{"formula": "AgBC4N4", "sg": "P-43m", "case": "P = 6 GPa", "xc": "vdW-DF-cx", "volume [Å³/atom]": 17.1}
{"formula": "W3CrB4", "sg": "Imm2", "case": "-0.75% uniaxial strain along [100]", "xc": "r²SCAN", "volume [Å³/atom]": 9.9}
{"formula": "V3CAs", "sg": "Cmcm", "xc": "HSE", "volume [Å³/atom]": 11.7, "experiment": "volume 12.21 Å³/atom (diffraction)"}
{"formula": "Cd6S5Se", "sg": "R3m", "xc": "r²SCAN", "volume [Å³/atom]": 26.0}
{"formula": "HfW2Se8", "sg": "P-3m1", "xc": "PET-OMAD-S+D3(BJ) (machine-learned potential)", "volume [Å³/atom]": 26.1}
{"formula": "columbite CaNb2O6", "xc": "r²SCAN", "volume [Å³/atom]": 12.6, "experiment": "volume 12.41 Å³/atom (diffraction)"}
{"formula": "Zr3GeO8", "sg": "I-42m", "case": "P = 3 GPa", "xc": "GGA-PBEsol", "volume [Å³/atom]": 10.7, "experiment": "Zr3GeO8 (I-42m) at ambient pressure: volume 10.91 Å³/atom (diffraction)"}
{"formula": "C14H12N2O4", "sg": "P-1", "case": "(001) biaxial strain, ε = -0.8%", "xc": "rVV10", "volume [Å³/atom]": 9.2, "experiment": "unstrained C14H12N2O4 (P-1): volume 9.71 Å³/atom (173 K, diffraction)"}